We ran DFT (PBEsol) on α-quartz silica (remark: without LO-TO splitting) and found that its top zone-centre optical mode is 1140 cm-1. As measured, SiO2 (P3221) has a highest zone-centre phonon of 1157 cm⁻¹ (1.5 K, infrared reflectivity fit).
We ran optB88-vdW on 2H-CuAlO2 [P63/mmc] (-4.5% uniaxial strain along [0001]) and found that its lowest optical-branch frequency at the BZ center (negative for an imaginary mode) is 43.77 cm-1.
When NiPtFe [P3m1, trigonal] (-1% biaxial strain in the (0001) plane) is calculated with MACE-MPA-0 (machine-learned potential), the elastic strain energy is 3.164 meV/atom and the average of the two in-plane principal stresses (tension taken as positive) is -3.937 GPa.
We ran DFT (r2SCAN) on Cd6SSe5 [P3m1, trigonal] and found that its calculated band gap is 1.10 eV.